First-principles data

| Crystal | Symmetry | Functional | Remark | Theoretical band-gap energy [eV] | experimental value |
|---|---|---|---|---|---|
| Cd3Te2Se | Cc | r2SCAN+rVV10 | - | 1.0 | - |
| Er5Co2Te2 | Cmcm | r2SCAN+rVV10 | 4f levels left out | 0.0 | - |
| dizinc stannate | Pnma | HSE06 | - | 2.9 | - |
| MgZn3S4 | P-43m | DD-r2SCANH with spin-orbit coupling | - | 4.2 | Zn0.75Mg0.25S (alloy, P63mc): band gap = 3.95 eV (film, 300 K, optical transmission) |